Computed values

Calculations on ordered SrLuCuSe1.5S1.5 [Cm, no. 8] with HSE03 yield a mean atomic volume of 23 Å³ per atom.
Calculations on CaCdCu [P4/nmm, no. 129] with PBEsol yield a mean atomic volume of 22 Å³ per atom.
With HISS, we obtain for cuprite (Cu2O) (at a pressure of 8 GPa) a mean atomic volume of 12 Å³ per atom. In experiments on Cu2O (Pn-3m) at ambient pressure, the volume is 12.97 Å³/atom (diffraction).
With r2SCAN+rVV10, we obtain for Br3OW [C2/m, no. 12] a mean atomic volume of 25 Å³ per atom.
With PET-MAD-S 1.6 (machine-learned potential), we obtain for ordered In0.6Ga0.4As0.2P0.8 [R3m, no. 160] a mean atomic volume of 24 Å³ per atom.
Calculations on Ag2CuGeS4 [I-4, no. 82] with HSE12s yield a mean atomic volume of 21 Å³ per atom.
With SevenNet-l3i5 (machine-learned potential), we obtain for Ni6P4Y [P-6m2, no. 187] a mean atomic volume of 12 Å³ per atom.
With PBEsol, we obtain for GePt3Y [P4mm, no. 99] a mean atomic volume of 18 Å³ per atom.
Calculations on CdGaZr4 [I422, no. 97] (uniaxially strained by -2% along [110]) with PBEsol yield a mean atomic volume of 21 Å³ per atom.
Calculations on IrLiSiTi [F-43m, no. 216] with LDA yield a mean atomic volume of 13 Å³ per atom.
With PET-MAD-S 1.6 (machine-learned potential), we obtain for Zn2Sn2As3Sb [C2] (-2.4% biaxial strain in the (001) plane) a mean atomic volume of 26 Å³ per atom.
Calculations on Au3RhTa4 [I4/mmm, no. 139] with r2SCAN yield a mean atomic volume of 17 Å³ per atom.
With rev-vdW-DF2, we obtain for Al2BiSe [R-3m, no. 166] a mean atomic volume of 24 Å³ per atom.
With LDA, we obtain for ordered CsK0.5Rb0.5S [P-4m2, no. 115] a mean atomic volume of 38 Å³ per atom.
Calculations on AlGaLa [C2/m, no. 12] with LDA yield a mean atomic volume of 22 Å³ per atom.
With PBEsol+U, we obtain for ScSi2 [P6/mmm] a mean atomic volume of 17 Å³ per atom. Experiment gives ScSi2 (P6/mmm) a volume of 15.02 Å³/atom (diffraction).